DFT results

Crystal, Space group, System, Theory, Remark, Result, expt.
Ta₃Nb₂Pt, "Cmmm, no. 65", -, DFT-r2SCAN, -, formation energy -0.28 eV/atom, -
Ca2MgNi4Al3, P-4m2, -, DFT-PBEsol, -, volume 17.0 Å³/atom, -
VZrPt₂S₈, "P3m1, no. 156", at 1 GPa, PBEsol+DMFT, -, computed band gap 0.00 eV, -
CdSc₂SnO₆, "R3, no. 146", "+1% uniaxial strain along [0001], other dimensions held", r2SCANh, -, computed smallest direct gap 4.077 eV; median energy of the optical transitions 9.178 eV, -
CeReIn₅, "P4/mmm, no. 123", -, DFT-r2SCAN, -, volume 24.2 Å³/atom, -
Li₃BrI₂, "Imm2, no. 44", -, DFT-r2SCAN, doubtful, hole mass (harmonic mean over directions) 1.200 m_e, -
Ag₂Ni, "P-3m1, no. 164", on the lattice of Pt2Ni, DFT-HSE06, -, computed band gap 0.00 eV, -
wurtzite mercury(II) selenide, -, -, DFT-r2SCAN, -, shear modulus (Hill average) 13.28 GPa; Young's modulus (Hill average) 36.58 GPa; elastic constant C11 68.46 GPa; elastic constant C12 44.23 GPa; elastic constant C13 35.20 GPa; elastic constant C33 79.80 GPa, HgSe (F-43m): shear modulus 14.8 GPa (isotropic average of measured elastic constants)
Co₃AgCu₃, "I4mm, no. 107", -, EAM (force field), -, elastic constant C44 61.90 GPa; Poisson's ratio (Hill average) 0.357; longitudinal speed of sound in a polycrystal 4.502 km/s; transverse speed of sound in a polycrystal 2.120 km/s; elastic Debye temperature 305.9 K, -
Ga₄Al₃NSb₆, "R3m, no. 160", -, DFT-PBEsol, -, density of states within about 0.4 eV of the Fermi level 0.106 states/eV per atom, -
Mg₂GdPt₉, "R-3m, no. 166", -, PET-OMat-S (machine-learned potential), -, elastic constant C44 8.85 GPa; Poisson's ratio (Hill average) 0.425, -
MgMoN₂, "P6₃mc, no. 186", -, PET-OMAD-S (machine-learned potential), -, lowest optical phonon at the zone centre (negative if imaginary) -82.10 cm⁻¹, -
VSe₅, "Cmcm, no. 63", spins alternating (001) planes, HSE06+D3(BJ), -, largest spin moment on one atom 1.409 μB, -
Cd₆SSe₄Te, "P3m1, no. 156", -, PET-OMat-S (machine-learned potential), -, formation energy -0.44 eV/atom, -
barium monosulfide, "P6₃/mmc, no. 194", +2.25% shear strain between [0001] and [11-20], SCAN0, -, computed band gap 3.71 eV, "unstrained BaS (NaCl structure, Fm-3m): band gap 3.81 eV (2 K, indirect, X-Gamma)"
Ca₂ZnIn₂, "C2/m, no. 12", -, DFT-HSE06, -, volume 27.3 Å³/atom, -
ZnInF6, R-3, -, DFT-r2SCAN, -, density of states within about 0.2 eV of the Fermi level 0.959 states/eV per atom, -
elemental selenium, "Pm-3m, no. 221", at 1.5 GPa, DFT-HSE06, -, volume 21.2 Å³/atom, Se (P21/c) at ambient pressure: volume 30.28 Å³/atom (diffraction)
C₁₆H₁₂Te₂, "P2₁/c, no. 14", -, DFT (LDA), doubtful, mean electron effective mass 9.14 m_e, -
Lu2C, P-3m1, -, PET-OMat-S (machine-learned potential), -, formation energy -0.38 eV/atom, -
MnFe₅Tl₄, "P4/mmm, no. 123", -, DFT-HSE06, doubtful: the cell isn't fully relaxed, formation energy 0.46 eV/atom, -
SrBa4Se4S, Immm, -, DFT-PBEsol, -, volume 33.7 Å³/atom, -
Re₅Ga, "Cmmm, no. 65", -, DFT-PBEsol, -, volume 14.5 Å³/atom, -
manganese mononitride, "I4/mmm, no. 139", -, DFT-HSE06, -, density of states within about 0.4 eV of the Fermi level 0.208 states/eV per atom; largest spin moment on one atom 3.562 μB, "MnN (θ, tetragonally distorted rocksalt, I4/mmm): ordered moment 3.3 μB (for Mn, 298 K, neutron powder diffraction)"